CaAl2As2 in R-3m; r2SCAN+D4; mean atomic volume 23.1 Å^3/atom
cassiterite (tin dioxide), (100) biaxial strain, ε = -2.4%; r2SCAN0; mean atomic volume 11.6 Å^3/atom; vs experimental value: unstrained SnO2 (P42/mnm): volume 11.91 Å³/atom (diffraction)
RaPbSeO6 in P312; DFT (PBEsol); mean atomic volume 16.1 Å^3/atom
LaScIn4 in P6/mmm; r2SCAN+SOC; mean atomic volume 25.6 Å^3/atom
aluminum antimonide in P4₂/mnm, uniaxial strain ε = -1.5% along [110]; DFT (PBEsol); mean atomic volume 30.7 Å^3/atom; vs experimental value: unstrained AlSb (F-43m): volume 28.86 Å³/atom (diffraction)
YNiSi2 in Amm2; hybrid DFT (HSE06); mean atomic volume 19.0 Å^3/atom
IrAsTe in P2₁3; vdW-DF2; mean atomic volume 22.6 Å^3/atom
TaNiAs in P63/mmc; MS-PBEl; mean atomic volume 14.3 Å^3/atom
CuNaC₂ in P4/mmm, (110) biaxial strain, ε = -1%; DFT (r2SCAN); mean atomic volume 16.8 Å^3/atom
Pb₉Gd₂La in P3̄m1; DFT (r2SCAN); mean atomic volume 29.4 Å^3/atom
half-Heusler PtHfGe, (111) biaxial strain, ε = +2.4%; PET-OMAD-S (machine-learned potential); mean atomic volume 19.5 Å^3/atom
VRuTa₃N₅ in P3m1; r2SCAN+SOC; mean atomic volume 10.3 Å^3/atom
Mg2Zn3SSe4 in Cm; CAM-B3LYP; mean atomic volume 23.7 Å^3/atom
ordered ZnSe₀.₇₅Te₀.₂₅ in I4̄2m; DFT (PBEsol); mean atomic volume 23.7 Å^3/atom
ordered Cd₀.₂Hg₀.₈Se₀.₂Te₀.₈ in R3m, (112̄0) biaxial strain, ε = +3%; SOGGA11; mean atomic volume 39.1 Å^3/atom
InBN2 in P-4m2, +1.5% biaxial strain in the (110) plane; DFT (PBEsol); mean atomic volume 10.0 Å^3/atom
RhIrFeGe in F4̄3m; hybrid DFT (HSE06); mean atomic volume 13.6 Å^3/atom
GaPt₂TiSr in I4̄m2, (001) biaxial strain, ε = -1%; r2SCAN-L; mean atomic volume 20.2 Å^3/atom
BaZnAg2Ga in I4mm; DFT (r2SCAN); mean atomic volume 23.3 Å^3/atom
magnesium metasilicate in C2/m; DFT (PBEsol); mean atomic volume 10.0 Å^3/atom; vs experimental value: MgSiO3 (Pbca): volume 10.42 Å³/atom (diffraction)
ordered Mg₀.₇₅Zn₀.₂₅Se in Amm2, (010) biaxial strain, ε = -1%; CHGNet 0.3.0 (machine-learned potential); mean atomic volume 27.1 Å^3/atom
Pt₃Nb₂ in I4/mmm; hybrid DFT (HSE06); mean atomic volume 16.4 Å^3/atom
SrSiAs2 in I-42d; DFT (LDA); mean atomic volume 24.1 Å^3/atom
SrAl2C2 in P-3m1; DFT (PBEsol); mean atomic volume 14.0 Å^3/atom